Simulation summary

[PW91] HfPtSe4, sheet: ionization potential = 5.5 eV
[PBE] zirconium disulfide (Pca21): calculated band gap = 0.9 eV [measured: ZrS2 (P-3m1): band gap 1.68 eV (n-type)]
[PBEsol] zirconium diselenide, freestanding sheet: ionization potential = 5.5 eV
[PBE] Mg2Zn3O5 (Cm), -2.4% biaxial strain in the (001) plane: calculated smallest direct gap = 1.724 eV [measured: Zn0.6Mg0.4O (alloy, wurtzite, P63mc): optical gap 4.35 eV (film, 298 K, approximate, excitonic absorption edge, barrier layers, optical transmittance)]
[WC] germanium telluride (P63/mmc), on the lattice of SnTe: calculated smallest direct gap = 0.708 eV
[PBE] VWN2 (P-6m2): lattice constant a = 2.830 Å, lattice constant c = 5.503 Å, density = 11.43 g/cm³, mean distance to the nearest neighbour = 2.126 Å
[revTPSS] Sr2TiSnO6 (Pmm2) (remark: doubtful: it includes the strain energy of another functional's geometry): energy of formation = -2.7 eV per atom
[AM05] KAuS (Cmcm), -0.8% uniaxial strain along [001]: volume = 29 Å³ per atom [measured: unstrained KAuS (Cmcm): volume 26.89 Å³/atom (diffraction)]